CdSbP (C2) was studied in PBEsol, where its calculated band gap equals 0.19 eV.
Within HSE06+D3(BJ), PoCl (C2/m) is found to have a calculated band gap of 1.03 eV.
In4Al3As2Sb5 (R3m, No. 160) (+3% uniaxial strain along [0001]) was studied in HSE06, where its calculated band gap equals 0.00 eV.
Within HSE06, RuB (P6_3/mmc, No. 194) is found to have a calculated band gap of 0.00 eV.
Within r²SCAN, fergusonite LaNbO4 (C2/c, No. 15) is found to have a calculated band gap of 4.09 eV. Experiment gives it an optical gap of 4.35 eV (from a fit that allows for excitons, at an unstated temperature, by diffuse reflectance, on a powder).
Within DD-r2SCANH, KCl3 (R-3m) is found to have a calculated band gap of 6.18 eV.
Ag6P2O6SeS (R3, No. 146) was studied in MN12-SX, where its calculated band gap equals 1.96 eV.
Within HSE06, Rb2ZrClI3Br2 (Cm, No. 8) (+3% uniaxial strain along [001]) is found to have a calculated band gap of 2.95 eV.
Ag2HgSiS4 (Pmn2_1, No. 31) was studied in HSE06, where its calculated band gap equals 1.70 eV.
Within DD-r2SCANH, Rb6OTe2 (Fm-3m, No. 225) is found to have a calculated band gap of 3.08 eV.
Within HSE06, Cd5ZnTe3SSe2 (Cm, No. 8) is found to have a calculated band gap of 1.34 eV.
Ti3Pd5 (P4/mmm, No. 123) (+1.5% biaxial strain in the (001) plane) was studied in HISS, where its calculated band gap equals 0.00 eV.